First-principles data

compound & symmetry & case & method & remark & result & observed \\
\hline
BeS$_2$Zn & P3m1 & - & HSE06 & - & calculated direct gap E$_g$,dir 4.535 eV & - \\
HgTe & F-43m & at 4 GPa & LDA & - & cell volume per atom 31.0 Å^3/atom & HgTe (F-43m) at ambient pressure: volume = 33.70 Å³/atom (diffraction) \\
GaN$_2$Sc & P-4m2 & - & PBEsol & without LO-TO splitting & ω$_{max}$(Γ) 642 cm⁻¹ & - \\
AsNbSi & P4/nmm & - & PBE & - & electronic density of states near the Fermi level (within about 0.2 eV) 0.211 states/eV per atom & - \\
KLaS2 & R-3m & - & PBEsol & - & cell volume per atom 28.2 Å^3/atom & volume = 28.79 Å³/atom (300 K, diffraction) \\
cubic BP & - & - & GW (G₀W₀@LDA) & - & calculated direct gap E$_g$,dir 4.298 eV & BP (F-43m): smallest direct gap = 4.25 eV (film, photo- and electroreflectance) \\
AlGaSb$_2$ & R-3m & - & PBE+D3(BJ) & - & electronic density of states near the Fermi level (within about 0.2 eV) 0.552 states/eV per atom; mean Fermi speed 8.740 10⁵ m/s & - \\
InN$_2$Sc & I-42d & - & PBEsol & - & Debye temperature from elastic wave velocities 394.0 K & - \\
fluorite-type AuGa$_2$ & - & - & PBEsol & - & elastic stiffness constant C$_{44}$ 26.47 GPa; ν (Hill average) 0.398; longitudinal sound speed in the polycrystalline material 3.367 km s⁻¹; v$_t$ (polycrystal) 1.384 km s⁻¹; Debye temperature from elastic wave velocities 175.6 K & Debye temperature = 192 K (CaF2 type, calorimetric, from 1.4-4.2 K heat capacity, low-temperature calorimetry) \\
AsBeLi & P4/nmm & - & PBEsol & - & compression modulus 57 GPa & - \\
H-phase CSTi$_2$ & - & at 10 GPa & PBEsol & - & ΔV/V -4.529 % & - \\
C$_2$HfNb & R-3m & - & PBEsol & - & lowest zone-center optical phonon frequency (negative if imaginary) 153.5 cm⁻¹; phonon-limited in-plane resistivity ρ$_{ab}$ at room temperature 19.24 uOhm cm; phonon-limited electrical resistivity ρ$_c$ at room temperature 16.93 uOhm cm; λ$_{ep}$ 0.546; electron mean free path λ (300 K) 5.982 nm & - \\
chalcopyrite-type LiN$_2$P & - & +2% uniaxial strain along [100] & PBEsol & - & G$_{VRH}$ 97.22 GPa; Young's modulus (Voigt–Reuss–Hill average) 234.1 GPa; strain-induced change in total energy 2.148 meV/atom; axial stress under uniaxial loading (tensile positive) 3.787 GPa; ν (Hill average) 0.204 & - \\
N$_2$NbTa & P-6m2 & - & r2SCAN & - & lowest zone-center optical phonon frequency (negative if imaginary) 180.0 cm⁻¹ & - \\
NbW & Pm-3m & 1 + 1 superlattice & PBEsol & - & density 13.96 g cm⁻³; average nearest-neighbor distance 2.776 Å; cell parameter a 3.205 Å; mean separation ⟨d⟩ between niobium and its 8 closest neighbors 2.776 Å; mean separation ⟨d⟩ between tungsten and its 8 closest neighbors 2.776 Å & - \\
F$_2$InNa & R-3m & - & SevenNet-l3i5 (machine-learned potential) & - & compression modulus 30 GPa & - \\